DFT results

PET-OMat-S (machine-learned potential) predicts that RhAu2Zn4 (I4/mmm) has a bulk modulus of 114 GPa. MACE-MPA-0 (machine-learned potential) gives Ti3Cu4 (I4/mmm) (uniaxially strained by +0.5% along [001]) a volume of 14 Å³/atom. When unstrained Ti3Cu4 (I4/mmm) is measured, the volume is 13.86 Å³/atom (diffraction). PBEsol gives BaSrTe2 (P4/mmm) (at 2 GPa) a volume of 37 Å³/atom. PBEsol gives AlB2-type BaGa2 a density of states within about 0.4 eV of the Fermi level of 0.641 states/eV per atom and a highest zone-centre vibration of the computed cell of 208.3 cm⁻¹. HSE06 predicts that orthorhombic WP ((010) plane strained biaxially by -1%) has a volume of 14 Å³/atom. In experiments on unstrained WP (Pnma), the volume is 14.39 Å³/atom (diffraction). HSE06 gives VPd3Au2 (Cmmm) (remark: not the ground state; doubtful; without LO-TO splitting) a highest zone-center phonon frequency of 198 cm-1. HSE06 predicts that LaSc2In3N6 (P3m1) has a theoretical band gap of 1.6 eV. r²SCAN predicts that TiTa2W3 (P2/m) has a lattice constant a of 2.790 Å, a lattice constant b of 4.513 Å, a lattice constant c of 7.885 Å, a density of 16.07 g/cm³, a mean distance to the nearest neighbour of 2.753 Å and a β of the conventional cell of 90.54 °. optB86b-vdW gives Li2ReBr4Cl2 (P-1) (remark: not the ground state) a theoretical band gap of 0.7 eV. PBEsol gives Ga5As2Sb3 (R3m) (remark: without LO-TO splitting) a highest zone-center phonon frequency of 251 cm-1. LDA (VWN) gives MgCdZnO3 (P3m1) a theoretical smallest direct gap of 0.545 eV. HISS predicts that NaLiCuPS4 (I-4) has a theoretical band gap of 3.7 eV.